At the DFT (PBEsol) level, zinc blende CdTe shows a volume of 34 Å^3/atom. As measured, it has a volume of 34.01 Å³/atom (diffraction).
According to DFT (r2SCAN), triclinic Cs2KLa3SeTe5 (P1) has an average distance between Se and its 3 nearest neighbours of 3.036 Å.
According to hybrid DFT (HSE06), orthorhombic AgAuIn3Sn (Pmm2) (at 3 GPa) has a computed electronic band gap of 0.0 eV.
At the SG4 level, orthorhombic BeCd3Se2Te2 (Fmm2) shows an electron effective mass of 0.10 m₀.
At the BEEF-vdW level, monoclinic SSeSi (P2_1/c) shows a volume of 28 Å^3/atom.
According to hybrid DFT (HSE06), orthorhombic Al2AsGa2Sb3 (Pmm2) has a highest Γ-point phonon frequency of the simulation cell of 341.9 cm-1 and an energy of mixing ΔE_mix (reference states: Ga4AsSb3 and Al4AsSb3, both in space group Pmm2) of 3.571 meV per atom.
At the DFT (r2SCAN) level, orthorhombic AlGa2Ir3Rh3Sc3 (Imm2) shows a density ρ of 11.03 g/cc, a mean nearest-neighbor separation of 2.673 Å, a cell parameter a of 4.384 Å, a lattice parameter b of 13.15 Å, a lattice constant c of 6.195 Å and an average distance between Ga and its 8 nearest neighbours of 2.692 Å.
According to DFT (PBEsol), Nb3CuAu2Zn6 (Cmmm) (-3.6% uniaxial strain along [010]) has a density of electronic states g(E) within roughly 0.4 eV on either side of the Fermi level of 0.416 states/eV per atom and an axial stress under uniaxial loading (tensile positive) of -3.162 GPa.
According to DFT (r2SCAN), monoclinic Ir10TaW (C2/m) has an average W-site bond length (12 nearest neighbors) of 2.720 Å.
According to BEEF-vdW, tetragonal AsBaPt2 (I-42d) has a volume of 29 Å^3/atom.
At the r2SCAN+D3(BJ)-ATM level, monoclinic Cl4Cs2O2Os (C2/m) shows a volume of 27 Å^3/atom.
At the DFT (r2SCAN) level, orthorhombic AsGa4PSb2 (Pmm2) (remark: without LO-TO splitting) shows a maximum zone-center phonon frequency (no LO-TO splitting) of 331 cm-1.
At the r2SCAN+D3(BJ) level, rhombohedral In2MgSe4 (R-3m) shows a volume of 27 Å^3/atom.
According to hybrid DFT (HSE06), monoclinic Cu2HfS3 (P2_1/m) has a computed E_g^dir of 1.435 eV.
At the rVV10 level, monoclinic BrSe2 (C2/m) (on the lattice of Se2Cl) (remark: without LO-TO splitting) shows a maximum zone-center phonon frequency (no LO-TO splitting) of 248 cm-1.
At the r2SCAN+SOC level, tetragonal AlIn2Ir3 (P4/mmm) (+3.6% biaxial strain in the (001) plane) shows a volume of 16 Å^3/atom.
At the DFT (r2SCAN) level, zircon-type LuO4P (+1.5% uniaxial strain along [001]) shows a ⟨ε_⊥⟩ of -0.477 %.
At the rVV10 level, SiCl4 (I-42m) shows a volume of 27 Å^3/atom.
At the DFT (PBEsol) level, tetragonal AuPtW (I4mm) shows an electrical resistivity at 300 K of 16 uOhm cm.
According to HISS, monoclinic As2Bi3La6Sb (C2/m) has a density of electronic states g(E) within roughly 0.4 eV on either side of the Fermi level of 0.085 states/eV per atom.
At the PBEsol+D3 level, CrB-type CaSi (-3% uniaxial strain along [100]) shows a density of electronic states g(E) within roughly 0.2 eV on either side of the Fermi level of 0.482 states/eV per atom, a mean Fermi speed of 3.947 10⁵ m/s, a total energy per atom referenced to zero strain of 5.944 meV per atom and an axial stress under uniaxial loading (tensile positive) of -2.690 GPa.
According to PET-OMat-S (machine-learned potential), Fe6ZnSi (P4/mmm) (remark: doubtful: it relaxed to a cell whose proportions differ from the given one's by over 8%; without LO-TO splitting) has a maximum zone-center phonon frequency (no LO-TO splitting) of 341 cm-1.
At the DFT (r2SCAN) level, rutile (O2Ti) (+1.8% shear strain between [110] and [001]) (remark: without LO-TO splitting) shows a maximum zone-center phonon frequency (no LO-TO splitting) of 812 cm-1. As measured, unstrained O2Ti (rutile, P42/mnm) has a highest zone-centre phonon of 826 cm⁻¹ (Raman).
According to DFT (r2SCAN), monoclinic CTaV (P2_1/m) (on the lattice of TiTaC) has a dimensionless electron–phonon coupling λ_el-ph of 0.228 and an electronic MFP λ_e (T = 300 K) of 8.143 nm.